First-principles data

SevenNet-0+D3(BJ) (machine-learned potential) predicts that La3AgGeS7 (space group P63) (biaxially strained by -1% in the (0001) plane) has a V/N of 22 Å3/atom.
GGA-PBE gives GaScN2 (space group P4/mmm) a V/N of 11 Å3/atom.
r²SCAN+D3(BJ) gives trigonal tellurium (space group P3121) (biaxially strained by +3.6% in the (0001) plane) a V/N of 36 Å3/atom. In the lab, unstrained Te (P3121) shows a volume of 34.00 Å³/atom (diffraction).
PBE+D3(BJ) gives PtSeTe (space group P3m1) a V/N of 22 Å3/atom.
GGA-PBEsol predicts that LiNiGa2 (space group Fm-3m) has a V/N of 12 Å3/atom.
PET-OMat-S (machine-learned potential) gives BiVO4 (space group Cmmm) a V/N of 13 Å3/atom. When BiVO4 (Pbcn) is measured, the volume is 13.46 Å³/atom (diffraction).
GGA-PBEsol gives InBNSb (space group R3m) a V/N of 17 Å3/atom.
GGA-PBE gives YSc2InN4 (space group I-4m2) (biaxially strained by -1.2% in the (110) plane) a V/N of 13 Å3/atom.
GGA-PBEsol predicts that δ-molybdenum mononitride (space group P63mc) (biaxially strained by +0.8% in the (0001) plane) has a V/N of 10 Å3/atom. As measured, unstrained MoN (P63mc) has a volume of 10.01 Å³/atom (diffraction).
r²SCAN+rVV10 gives MgSO (space group R3m) (biaxially strained by -0.8% in the (0001) plane) a V/N of 14 Å3/atom.
MACE-MPA-0 (machine-learned potential) gives Cu3Au3Sn2 (space group P-6m2) (biaxially strained by +0.8% in the (10-10) plane) a V/N of 18 Å3/atom.
r²SCAN gives Cs2SnBrClI4 (space group I4mm) (biaxially strained by +3% in the (001) plane) a V/N of 44 Å3/atom.
GGA-PBE gives B2 ruthenium aluminide (space group Pm-3m) a V/N of 14 Å3/atom. As measured, it has a volume of 13.39 Å³/atom (diffraction).
MACE-MPA-0 (machine-learned potential) gives defect pyrochlore silver tantalate (biaxially strained by +2.4% in the (110) plane) a V/N of 15 Å3/atom. In the lab, unstrained AgTaO3 (R3c) shows a volume of 12.10 Å³/atom (diffraction).
GGA-PBEsol gives TaNbCN (space group R3m) a V/N of 11 Å3/atom.
GGA-PBEsol predicts that SnSiSe4 (space group C2) has a V/N of 31 Å3/atom.